[r²SCAN + T-matrix and Boltzmann transport] MgO, As_Mg, charge state +3, free-carrier scattering neglected, defect concentration 1 × 10²⁰ cm⁻³ (remark: this method missed its lab check on dopants that give free carriers; the defect's scattering is probably a little low): κph at 300 K for a 20 nm phonon-boundary scattering length = 15.7 W m-1 K-1, κph at 300 K for a 100 nm phonon-boundary scattering length = 23.9 W m-1 K-1, κph at 300 K for a 1000 nm phonon-boundary scattering length = 31.9 W m-1 K-1
[r²SCAN + T-matrix and Boltzmann transport] beta-Si3N4 [P63/m], Be_Si, q = -2, defect density 1×10²⁰ cm⁻³, without phonon-carrier scattering, orientational average (remark: this method missed its lab check on dopants that give free carriers; the defect's scattering is probably a little low; the change in the bonds probably reaches beyond the atoms calculated; this method makes the pure crystal's conductivity far too high): lattice thermal conductivity κL at 300 K including only the force-constant perturbation of the defect = 144 W m-1 K-1
[r²SCAN + T-matrix and Boltzmann transport] alpha-Al2O3, C_Al, off-site C, q = +1, direction-averaged, carrier scattering not included (remark: this method missed its lab check on dopants that give free carriers; the defect's scattering is probably a little low): phononic thermal conductivity at 300 K with 1 × 10¹⁷ defects per cubic centimeter = 39.5 W m-1 K-1, κph (T = 300 K, n_def = 1 × 10¹⁸ cm⁻³) = 39.4 W m-1 K-1, lattice thermal conductivity at 300 K for a defect concentration of 1 × 10¹⁹ cm⁻³ = 38.1 W m-1 K-1, κ_latt(300 K) at a defect concentration of 1×10²⁰ cm⁻³ = 30.3 W m-1 K-1, lattice thermal conductivity (LTC) with 1 × 10^21 defects/cm^3 at T = 300 K = 16.1 W m-1 K-1
[HSE06 (partly with r²SCAN force constants) + T-matrix and Boltzmann transport] InAs, C_As, charge state -1, free-carrier scattering neglected, defect concentration 1 × 10²⁰ cm⁻³ (remark: the same calculation in r2SCAN missed its lab check on dopants that give free carriers): κ_lat at 300 K with the defects modeled as pure mass disorder = 24.3 W m-1 K-1
[PBEsol (partly with r²SCAN force constants) + T-matrix and Boltzmann transport] corundum-type Ga2O3, P_Ga, q = +2, defect density 1×10²⁰ cm⁻³, without phonon-carrier scattering, orientational average (remark: the same calculation in r2SCAN missed its lab check on dopants that give free carriers; the defect's scattering is probably a little low): lattice thermal conductivity κL at 300 K including only the force-constant perturbation of the defect = 14.1 W m-1 K-1
[PBEsol (partly with r²SCAN force constants) + T-matrix and Boltzmann transport] 4H-SiC, Hf_C, 4H structure, Hf relaxed to an interstitial-like position next to the vacant hexagonal carbon site, defect charge +2, 1×10²⁰ defects per cm³, excluding scattering by free carriers, mean over crystal directions (remark: the same calculation in r2SCAN missed its lab check on dopants that give free carriers; the defect's scattering is probably a little low; from a small supercell, whose images affect the defect strongly): κph at 300 K for a 20 nm phonon-boundary scattering length = 18.5 W m-1 K-1, κph at 300 K for a 100 nm phonon-boundary scattering length = 30.6 W m-1 K-1, κph at 300 K for a 1000 nm phonon-boundary scattering length = 42.5 W m-1 K-1
[PBEsol (partly with r²SCAN force constants) + T-matrix and Boltzmann transport] wurtzite BeO, C_Be, charge state +2, free-carrier scattering neglected, directionally averaged (remark: the same calculation in r2SCAN missed its lab check on dopants that give free carriers; the defect's scattering is probably a little low): phononic thermal conductivity at 300 K with 1 × 10¹⁷ defects per cubic centimeter = 370 W m-1 K-1, κph (T = 300 K, n_def = 1 × 10¹⁸ cm⁻³) = 365 W m-1 K-1, lattice thermal conductivity at 300 K for a defect concentration of 1 × 10¹⁹ cm⁻³ = 323 W m-1 K-1, κ_latt(300 K) at a defect concentration of 1×10²⁰ cm⁻³ = 192 W m-1 K-1, lattice thermal conductivity (LTC) with 1 × 10^21 defects/cm^3 at T = 300 K = 92.8 W m-1 K-1
[HSE06 (partly with r²SCAN force constants) + T-matrix and Boltzmann transport] AlSb, C_Al, charge state +1, free-carrier scattering neglected, defect concentration 1 × 10²⁰ cm⁻³ (remark: the same calculation in r2SCAN missed its lab check on dopants that give free carriers; the defect's scattering is probably a little low): κph at 300 K for a 20 nm phonon-boundary scattering length = 4.32 W m-1 K-1, κph at 300 K for a 100 nm phonon-boundary scattering length = 9.42 W m-1 K-1, κph at 300 K for a 1000 nm phonon-boundary scattering length = 19.4 W m-1 K-1
[PBEsol (partly with r²SCAN force constants) + T-matrix and Boltzmann transport] AlN, Sb_Al, q = +2, defect density 1×10²⁰ cm⁻³, without phonon-carrier scattering, orientational average (remark: the same calculation in r2SCAN missed its lab check on dopants that give free carriers): κ_lat at 300 K with the defects modeled as pure mass disorder = 128 W m-1 K-1
[PBEsol (partly with r²SCAN force constants) + T-matrix and Boltzmann transport] zinc-blende AlP, Ta_Al, neutral charge state, spin magnetic moment 2 μB (remark: the same calculation in r2SCAN missed its lab check; leaves out scattering by the defect's spin or reorientation): phononic thermal conductivity at 300 K with 1 × 10¹⁷ defects per cubic centimeter = 81.8 W m-1 K-1, κph (T = 300 K, n_def = 1 × 10¹⁸ cm⁻³) = 76.3 W m-1 K-1, lattice thermal conductivity at 300 K for a defect concentration of 1 × 10¹⁹ cm⁻³ = 59.9 W m-1 K-1, κ_latt(300 K) at a defect concentration of 1×10²⁰ cm⁻³ = 32.1 W m-1 K-1, lattice thermal conductivity (LTC) with 1 × 10^21 defects/cm^3 at T = 300 K = 10.0 W m-1 K-1
[PBEsol (partly with r²SCAN force constants) + T-matrix and Boltzmann transport] Si, N_Si, charge state +1, free-carrier scattering neglected (remark: the same calculation in r2SCAN missed its lab check on dopants that give free carriers): phononic thermal conductivity at 300 K with 1 × 10¹⁷ defects per cubic centimeter = 131 W m-1 K-1, κph (T = 300 K, n_def = 1 × 10¹⁸ cm⁻³) = 131 W m-1 K-1, lattice thermal conductivity at 300 K for a defect concentration of 1 × 10¹⁹ cm⁻³ = 126 W m-1 K-1, κ_latt(300 K) at a defect concentration of 1×10²⁰ cm⁻³ = 101 W m-1 K-1, lattice thermal conductivity (LTC) with 1 × 10^21 defects/cm^3 at T = 300 K = 60.4 W m-1 K-1
[HSE06 (partly with r²SCAN force constants) + T-matrix and Boltzmann transport] InP, Te_P, charge state +1, free-carrier scattering neglected (remark: the same calculation in r2SCAN missed its lab check on dopants that give free carriers; the defect's scattering is probably a little low): phononic thermal conductivity at 300 K with 1 × 10¹⁷ defects per cubic centimeter = 71.1 W m-1 K-1, κph (T = 300 K, n_def = 1 × 10¹⁸ cm⁻³) = 66.9 W m-1 K-1, lattice thermal conductivity at 300 K for a defect concentration of 1 × 10¹⁹ cm⁻³ = 50.3 W m-1 K-1, κ_latt(300 K) at a defect concentration of 1×10²⁰ cm⁻³ = 28.2 W m-1 K-1, lattice thermal conductivity (LTC) with 1 × 10^21 defects/cm^3 at T = 300 K = 12.3 W m-1 K-1
[HSE06 (partly with r²SCAN force constants) + T-matrix and Boltzmann transport] cubic BAs, Mo_B, charge state -1, free-carrier scattering neglected, defect concentration 1 × 10²⁰ cm⁻³ (remark: the same calculation in r2SCAN missed its lab check on dopants that give free carriers; from a small supercell, whose images affect the defect strongly): κ_lat at 300 K with the defects modeled as pure mass disorder = 185 W m-1 K-1, lattice thermal conductivity κL at 300 K including only the force-constant perturbation of the defect = 165 W m-1 K-1
[HSE06 (partly with r²SCAN force constants) + T-matrix and Boltzmann transport] GaAs, C_Ga, charge state q = 0, spin S = 1/2, defect density 1×10²⁰ cm⁻³ (remark: the same calculation in r2SCAN missed its lab check; leaves out scattering by the defect's spin or reorientation; the change in the bonds probably reaches beyond the atoms calculated; from a small supercell, whose images affect the defect strongly): κ_lat at 300 K with the defects modeled as pure mass disorder = 38.2 W m-1 K-1, lattice thermal conductivity κL at 300 K including only the force-constant perturbation of the defect = 30.4 W m-1 K-1
[HSE06 (partly with r²SCAN force constants) + T-matrix and Boltzmann transport] ZnInGaO4 [R3m], P_O, ordered model, O site with 3 Ga and 1 Zn neighbors, q = -1, defect density 1e20 cm⁻³, without phonon-carrier scattering, isotropic average (remark: the same calculation in r2SCAN missed its lab check on dopants that give free carriers; the defect's scattering is probably a little low; the real, disordered material conducts heat much less well): κph at 300 K for a 20 nm phonon-boundary scattering length = 4.67 W m-1 K-1, κph at 300 K for a 100 nm phonon-boundary scattering length = 7.23 W m-1 K-1, κph at 300 K for a 1000 nm phonon-boundary scattering length = 11.1 W m-1 K-1
[HSE06 (partly with r²SCAN force constants) + T-matrix and Boltzmann transport] bixbyite In2O3, Er on In's site, C2-symmetric In site, neutral, 1e20 defects/cm³ (remark: the same calculation in r2SCAN missed its lab check): κ_lat at 300 K with the defects modeled as pure mass disorder = 12.4 W m-1 K-1, lattice thermal conductivity κL at 300 K including only the force-constant perturbation of the defect = 12.7 W m-1 K-1
[r²SCAN + T-matrix and Boltzmann transport] zinc-blende AlAs [F-43m], H on As's site, charge +2, H relaxed off the site, no free-carrier scattering, 1e20 defects/cm³ (remark: this method missed its lab check on dopants that give free carriers): κ_lat at 300 K with the defects modeled as pure mass disorder = 55.5 W m-1 K-1
[HSE06 (partly with r²SCAN force constants) + T-matrix and Boltzmann transport] Ge, N_Ge, charge state -1, free-carrier scattering neglected (remark: the same calculation in r2SCAN missed its lab check on dopants that give free carriers; from a small supercell, whose images affect the defect strongly; the force constants are rough): phononic thermal conductivity at 300 K with 1 × 10¹⁷ defects per cubic centimeter = 66.5 W m-1 K-1, κph (T = 300 K, n_def = 1 × 10¹⁸ cm⁻³) = 66.1 W m-1 K-1, lattice thermal conductivity at 300 K for a defect concentration of 1 × 10¹⁹ cm⁻³ = 62.8 W m-1 K-1, κ_latt(300 K) at a defect concentration of 1×10²⁰ cm⁻³ = 45.4 W m-1 K-1, lattice thermal conductivity (LTC) with 1 × 10^21 defects/cm^3 at T = 300 K = 18.4 W m-1 K-1
[r²SCAN + T-matrix and Boltzmann transport] C [Fd-3m], N on C's site, charge +1, no free-carrier scattering, 1e20 defects/cm³ (remark: this method missed its lab check on dopants that give free carriers): κ_lat at 300 K with the defects modeled as pure mass disorder = 2230 W m-1 K-1, lattice thermal conductivity κL at 300 K including only the force-constant perturbation of the defect = 1920 W m-1 K-1
[HSE06 (partly with r²SCAN force constants) + T-matrix and Boltzmann transport] zinc-blende Ge0.5Si0.5, Hf_Ge, ordered structure, neutral charge state, off-center Hf, defect concentration 1×10²⁰ cm⁻³ (remark: the same calculation in r2SCAN missed its lab check; from a small supercell, whose images affect the defect strongly; the real, disordered material conducts heat much less well): κph at 300 K for a 20 nm phonon-boundary scattering length = 6.88 W m-1 K-1, κph at 300 K for a 100 nm phonon-boundary scattering length = 12.0 W m-1 K-1, κph at 300 K for a 1000 nm phonon-boundary scattering length = 17.3 W m-1 K-1
[r²SCAN + T-matrix and Boltzmann transport] InN, Sb_In, charge state +2, free-carrier scattering neglected, defect concentration 1 × 10²⁰ cm⁻³ (remark: this method missed its lab check on dopants that give free carriers; the defect's scattering is probably a little low): lattice thermal conductivity perpendicular to the c axis at 300 K = 77.7 W m-1 K-1, lattice thermal conductivity along the c axis at 300 K = 82.4 W m-1 K-1
[HSE06 (partly with r²SCAN force constants) + T-matrix and Boltzmann transport] c-BN, Cl_N, charge state +2, free-carrier scattering neglected (remark: the same calculation in r2SCAN missed its lab check on dopants that give free carriers; the defect's scattering is probably a little low; from a small supercell, whose images affect the defect strongly): phononic thermal conductivity at 300 K with 1 × 10¹⁷ defects per cubic centimeter = 903 W m-1 K-1, κph (T = 300 K, n_def = 1 × 10¹⁸ cm⁻³) = 887 W m-1 K-1, lattice thermal conductivity at 300 K for a defect concentration of 1 × 10¹⁹ cm⁻³ = 777 W m-1 K-1, κ_latt(300 K) at a defect concentration of 1×10²⁰ cm⁻³ = 475 W m-1 K-1, lattice thermal conductivity (LTC) with 1 × 10^21 defects/cm^3 at T = 300 K = 207 W m-1 K-1
[PBEsol (partly with r²SCAN force constants) + Boltzmann transport (3- and 4-phonon and isotope scattering)] ZnO (remark: not checked against measurements): lattice thermal conductivity perpendicular to the c axis at 300 K = 45.1 W m-1 K-1, lattice thermal conductivity along the c axis at 300 K = 49.0 W m-1 K-1 [expt.: thermal conductivity = 55 W/(m K) (along c, 295 K, time-domain thermoreflectance)]
[r²SCAN + T-matrix and Boltzmann transport] baddeleyite-type HfO2, vacancy on the Hf sublattice, charge state -4, free-carrier scattering neglected, defect concentration 1×10²⁰ cm⁻³, lattice parameters a < b < c (remark: this method missed its lab check on dopants that give free carriers; the defect's scattering is probably a little low; the change in the bonds probably reaches beyond the atoms calculated; the host's anharmonic force constants fit less well than usual; a lower structure may have been missed; this charge state may not be the stable one): lattice thermal conductivity along the a axis at 300 K = 8.30 W m-1 K-1, b-axis lattice thermal conductivity κ_lat at 300 K = 9.30 W m-1 K-1, lattice contribution to the thermal conductivity normal to both the a and b axes at 300 K = 7.32 W m-1 K-1